First-principles data

crystal  space group  case  functional  volume [Å³ per atom]  experimental value
rock-salt PbSe  Fm-3m, cubic  (001) plane strained biaxially by -0.8%  r2SCAN  29.1  unstrained PbSe (Fm-3m): volume = 28.71 Å³/atom (diffraction)
10H-ZnS  -  (0001) plane strained biaxially by +1.6%  PBE  20.6  unstrained ZnS (10-layer polytype, P63mc): volume = 19.76 Å³/atom (diffraction)